Task: estimate the MACE-MPA-0 (machine-learned potential) result for In5P3As2 (I-4m2) (-1% uniaxial strain along [100]).
Answer: average volume per atom 27.7 Å^3/atom

Task: estimate the r2SCAN result for trigonal tellurium (P3121, No. 152).
Answer: average volume per atom 35.9 Å^3/atom
In the lab, it shows a volume of 33.99 Å³/atom (diffraction).

Task: estimate the PW91 result for ScYO3 (R3c, No. 161).
Answer: average volume per atom 13.0 Å^3/atom

Task: estimate the PBE+D3(BJ) result for Hf2S3Se (P3m1, No. 156) (+3% (0001) biaxial strain).
Answer: average volume per atom 23.2 Å^3/atom